Computed values

Calculations on tetragonal InLiTe₄Zn₂ (#121) (at 0.5 GPa) with GGA-PBE yield a calculated electronic band gap of 1.27 eV.

With SCAN, we obtain for cubic CuO₆Sr₂W (#225) a net magnetization of 0.10 μB per atom.

Calculations on WMoO6 (Pm) with rVV10 yield a V/N of 12.9 Å³ per atom.

With GGA-PBEsol, we obtain for TaSbS5 (I4mm) a crystal density of 3.330 g/cm^3, a mean nearest-neighbor separation of 2.352 angstrom, an a-axis lattice constant of 6.059 angstrom, a length of lattice vector c of 12.58 angstrom and a S-site bond length averaged over the 2 nearest neighbours of 2.570 angstrom.

With GGA-PBE, we obtain for tetragonal ordered Hf₀.₅Zr₀.₅GeO₄ (#82) (+1.6% biaxial strain in the (001) plane, other dimensions held) a calculated smallest valence-to-conduction band gap at the same k-point of 3.660 eV.

Calculations on cubic Mn₃NSn (#221) with GGA-PBE yield an E_f of -0.16 eV per atom.

Calculations on Cd2Mg6S7Se (Cm) with PET-OMAD-S (machine-learned potential) yield a G_Hill of 15.49 GPa, a Hill Young's modulus E_H of 42.48 GPa, a Poisson's ratio from the Hill-averaged bulk and shear moduli of 0.371, a longitudinal acoustic velocity (polycrystalline average) of 5.038 km s⁻¹, a shear sound speed (polycrystalline) of 2.283 km s⁻¹ and a Debye temperature from elastic constants of 267.4 K.

Calculations on In6AlAs7 (Cm) (-1.6% uniaxial strain along [100]) with GGA-PBEsol yield a strain energy of 1.060 meV atom⁻¹ and a tension-positive uniaxial stress of -0.739 GPa.

With GGA-PBEsol, we obtain for tetragonal ordered W₀.₅Mo₀.₅Se₃ (#99) a lowest zone-center optical phonon frequency (negative if imaginary) of -74.96 cm⁻¹.

With r2SCAN+D3(BJ), we obtain for trigonal ordered W₀.₅Mo₀.₅SSe (#156) (-4.5% biaxial strain in the (0001) plane) a strain energy of 70.63 meV atom⁻¹ and an average in-plane normal stress (+ tensile, − compressive) of -14.16 GPa.

Calculations on trigonal HgSeTe₂Zn₂ (#156) with Stillinger-Weber (force field) yield a lowest zone-center optical phonon frequency (negative if imaginary) of 42.06 cm⁻¹.

When CoLa2O4 (Cmce) is measured, the volume is 13.50 Å³/atom (diffraction). With SevenNet-l3i5 (machine-learned potential), we obtain for tetragonal CoLa₂O₄ (#139) a V/N of 13.9 Å³ per atom.

Calculations on orthorhombic ordered CsCaCl₂.₅Br₀.₅ (#65) with PET-OMAD-S (machine-learned potential) (remark: without LO-TO splitting) yield a top zone-centre optical mode of 265 cm⁻¹.

Calculations on YAlZrO5 (Amm2) (at 6 GPa) with GGA-PBEsol yield a conduction-band effective mass of 0.64 m0.

Calculations on trigonal ordered Mg₀.₅Zn₀.₅O (#156) (-2% biaxial strain in the (0001) plane) with PET-MAD-S 1.6 (machine-learned potential) yield a V/N of 11.6 Å³ per atom.

With GGA-PBEsol, we obtain for SrCaSn2O6 (P4/mmm) (remark: without LO-TO splitting) a top zone-centre optical mode of 788 cm⁻¹.

Calculations on WSSe (P3m1) (+1.6% biaxial strain in the (0001) plane) with SevenNet-0+D3(BJ) (machine-learned potential) yield a V/N of 19.2 Å³ per atom.

With GGA-PBEsol, we obtain for rhombohedral ordered K₀.₅Li₀.₅Ta₀.₅Nb₀.₅O₃ (#146) a crystal density of 5.657 g/cm^3, a mean nearest-neighbor separation of 1.996 angstrom, an a-axis lattice constant of 5.519 angstrom, a length of lattice vector c of 13.88 angstrom and a K-site bond length averaged over the 6 nearest neighbours of 2.677 angstrom.

With PET-OMat-S (machine-learned potential), we obtain for Ta2Nb2TiWN6 (P-6) a lowest zone-center optical phonon frequency (negative if imaginary) of 154.1 cm⁻¹.

Calculations on InScAl2N4 (P-42m) with HSE yield a calculated electronic band gap of 3.42 eV.

With GGA-PBE, we obtain for monoclinic ordered Ge₀.₂Si₀.₈ (#12) (+1% uniaxial strain along [010]) an orientationally averaged effective hole mass (harmonic average) of 0.195 m0, a strain energy of 0.956 meV atom⁻¹ and a tension-positive uniaxial stress of 1.484 GPa.

With BLYP, we obtain for orthorhombic CoHfSi₄ (#38) (at 4 GPa) a mean density of states in a window of roughly ±0.2 eV centred on E_F of 0.501 states/eV per atom.

With DFT-LDA, we obtain for trigonal MoSe₃TaTe (#156) (remark: doubtful) a maximum atom-resolved spin moment of 0.000 μ_B.

With optB88-vdW, we obtain for monoclinic ordered W₀.₅Mo₀.₅Ge₀.₅Si₁.₅ (#6) (+2% biaxial strain in the (001) plane) a mean density of states in a window of roughly ±0.4 eV centred on E_F of 0.150 states/eV per atom.

Calculations on an ultrathin sheet of MoReTe₄ with GGA-PBE yield a calculated electronic band gap of 0.00 eV.

With GGA-PBEsol, we obtain for monoclinic ordered Ta₀.₅Nb₀.₅P (#5) (Imm2 order) a crystal density of 8.997 g/cm^3 and a mean nearest-neighbor separation of 2.513 angstrom.

Calculations on monoclinic O₅PbSe₂ (#14) with HSE yield a calculated smallest valence-to-conduction band gap at the same k-point of 4.283 eV.

With GGA-PBEsol, we obtain for tetragonal ordered CsI₀.₅Br₀.₅ (#123) a conduction-band effective mass of 0.29 m0.

Calculations on Sn5ZnO6 (P-3m1) with r2SCAN+D3(BJ) (remark: doubtful: it includes the strain energy of another functional's geometry) yield an E_f of -0.92 eV per atom.

Experimentally, SrSe (Fm-3m) has a band gap of 3.81 eV (NaCl type, single crystal, 2 K, indirect, X conduction band to Γ valence band). Calculations on rock-salt SrSe (Fm-3m) with PBE+SOC yield a calculated electronic band gap of 2.04 eV.

Calculations on defect chalcopyrite ZnGa2S4 (I-4) (-1% biaxial strain in the (001) plane) with r²SCAN yield a strain component in the direction normal to (001) of 0.952 %.

Experimentally, unstrained Co (P63/mmc) has a volume of 11.08 Å³/atom (diffraction). With GGA-PBE, we obtain for hcp Co (P63/mmc) (-1.5% biaxial strain in the (0001) plane) a V/N of 10.6 Å³ per atom.